Experiment gives CdF2 (Fm-3m) a volume of 13.03 Å³/atom (diffraction). When CdF2 (space group P42/mnm) is calculated with PBE, the mean atomic volume is 16.3 Å3/atom.

When ZnSnCSe (space group I212121) (-1.5% uniaxial strain along [010]) is calculated with PBE, the distance from C to its farthest first-shell neighbor is 2.180 Å and the mean strain normal to the load axis is 0.564 %.

We ran PBE on CsCl-type CaHg (space group Pm-3m) and found that its electronic density of states near the Fermi level (within about 0.2 eV) is 0.560 states/eV per atom, its mean carrier speed at the Fermi energy is 7.877 10⁵ m/s, its direction-averaged Drude plasma frequency is 6.389 eV and its ρ0λ averaged over transport directions is 10.57 10⁻¹⁶ Ω m².

We ran rev-vdW-DF2 on 1T-SnSe₂ (space group P-3m1, #164) ((0001) biaxial strain, ε = -1.5%) and found that its frequency of the lowest Γ-point optical mode (negative values denote imaginary frequencies) is 118.6 cm^-1.